First-principles data

When In4GaP4Sb [Imm2, no. 44] is calculated with LDA, the volume is 25.3 A^3/atom.
We ran r²SCAN on Nb3In [Cmcm] and found that its volume is 18.7 A^3/atom. As measured, Nb3In (Pm-3n) has a volume of 18.64 Å³/atom (diffraction).
We ran PBEsol on Mg6GaSn [P4/mmm, no. 123] and found that its volume is 21.0 A^3/atom.
When Hg5SeTe4 [R3m, no. 160] is calculated with PBEsol, the volume is 33.3 A^3/atom.
We ran vdW-DF2 on Hf2PdAg [Fm-3m] and found that its volume is 20.3 A^3/atom.
We ran r²SCAN+SOC on Pd5AuCu2 [I4/mmm, no. 139] and found that its volume is 14.4 A^3/atom.
We ran PET-OMAD-S (machine-learned potential) on Mg3NF3 [Pm-3m] and found that its volume is 10.7 A^3/atom. In experiments on Mg3NF3 (Pm-3m), the volume is 10.71 Å³/atom (diffraction).
When PbGeSn2S3Se [Pm] is calculated with SOGGA, the volume is 23.7 A^3/atom.